Simulation summary

With r²SCAN, we obtain for intermetallic FeNi₄Zn₃ (P4/mmm) a ΔHf of -0.19 eV atom⁻¹.
Calculations on Ge₃Te₂Se (P-3m1) with r2SCAN+rVV10 yield a ΔHf of -0.06 eV atom⁻¹.
With r2SCAN+rVV10, we obtain for GaSbTe (Pnma) a ΔHf of -0.24 eV atom⁻¹.
Calculations on Ti₃CBi (Cmcm) with r²SCAN yield a ΔHf of -0.59 eV atom⁻¹.
Calculations on the iron silicide Fe₁₁Si₅ (Pm-3m) with OFR2 yield a ΔHf of -0.31 eV atom⁻¹.
With r²SCAN, we obtain for intermetallic Fe₃Co₄Ga (P4/mmm) a ΔHf of -0.24 eV atom⁻¹.
Calculations on ordered Hf₀.₈₇₅Zr₀.₁₂₅O₂ (P-1) with r²SCAN yield a ΔHf of -3.79 eV atom⁻¹.
Calculations on Ba₃Br₄Cl₂ (P1) with r2SCAN+rVV10 yield a ΔHf of -2.74 eV atom⁻¹.
With r²SCAN, we obtain for rhombohedral PrNiO₃ a ΔHf of -2.43 eV atom⁻¹.
With r2SCAN+rVV10, we obtain for alpha-gallium germanium telluride a ΔHf of -0.28 eV atom⁻¹.
Calculations on the zirconium iron silicide ZrFe₅Si₃ (P2₁/m) with r²SCAN yield a ΔHf of -0.39 eV atom⁻¹.
Measurements on SrSi (Cmcm) find a formation enthalpy of -103.4 kJ/mol (powder, 298 K, Knudsen effusion mass spectrometry and weight loss). With r²SCAN, we obtain for CrB-type strontium monosilicide (Cmcm) a ΔHf of -0.55 eV atom⁻¹.
Calculations on Sr₂CoGe₂O₇ (P-42₁m) with r²SCAN yield a ΔHf of -2.29 eV atom⁻¹.
Calculations on intermetallic VSn₂ (Fddd) with r²SCAN yield a ΔHf of -0.05 eV atom⁻¹.
Calculations on Sc2Fe3Al (P63/mmc) with r²SCAN yield a ΔHf of -0.26 eV atom⁻¹.
Measurements on Sc2O3 (Ia-3) find a formation enthalpy of -455.4 kcal/mol (298 K). With r²SCAN, we obtain for cubic scandium(III) oxide a ΔHf of -3.86 eV atom⁻¹.
With r2SCAN+U, we obtain for the manganese vanadium oxide Mn₅V₄O₁₂ (C2/c) a ΔHf of -2.29 eV atom⁻¹.
Calculations on Sc3AlC2 (P63/mmc) with r²SCAN yield a ΔHf of -0.48 eV atom⁻¹.
Calculations on Zn₂GeSiAs₄ (I-4) with r²SCAN yield a ΔHf of -0.25 eV atom⁻¹.
With r²SCAN, we obtain for Sr₃SbN (P6₃/mmc) a ΔHf of -1.11 eV atom⁻¹.
Calculations on CsCO₂N₄ (P-1) with r²SCAN yield a ΔHf of -0.18 eV atom⁻¹.
Calculations on the niobium nickel hydride NbNiH₃ (Cmcm) with r²SCAN yield a ΔHf of -0.19 eV atom⁻¹.
With r²SCAN, we obtain for Y2MnFeO6 (P21/c) a ΔHf of -2.92 eV atom⁻¹.
Calculations on the cesium nickel fluoride Cs₄Ni₃F₁₀ (Cmce) with r2SCAN+U yield a ΔHf of -2.67 eV atom⁻¹.
Calculations on ordered Sn₀.₅Ge₀.₅O₂ (P-42₁m) with r2SCANh yield a ΔHf of -1.81 eV atom⁻¹.
Calculations on Ba4OF6 (P42/nmc) with HSE06 yield a ΔHf of -3.76 eV atom⁻¹.
With r²SCAN, we obtain for the zirconium niobium hydride ZrNbH₄ (P4/mmm) a ΔHf of -0.44 eV atom⁻¹.
Calculations on the strontium zinc silicide Sr₂Zn₃Si (Imm2) with r²SCAN yield a ΔHf of -0.34 eV atom⁻¹.
Calculations on the scandium nickel silicide Sc₄Ni₃Si (Amm2) with r²SCAN yield a ΔHf of -0.54 eV atom⁻¹.
Calculations on the thallium lead selenide TlPbSe₂ (Cmcm) with r2SCAN+rVV10 yield a ΔHf of -0.43 eV atom⁻¹.
When SrZrO3 (Pnma) is measured, the formation enthalpy is -1767.3 kJ/mol (298 K). Calculations on orthorhombic perovskite strontium zirconium oxide (Pnma) with SCAN yield a ΔHf of -3.62 eV atom⁻¹.
With r2SCAN+rVV10, we obtain for Mg2ZnAs2 (P3m1) a ΔHf of -0.60 eV atom⁻¹.